tetragonal perovskite PbTiO3 was studied in PBEsol, where its V/N equals 13 Å^3/atom. As measured, it has a volume of 12.68 Å³/atom (298 K, diffraction).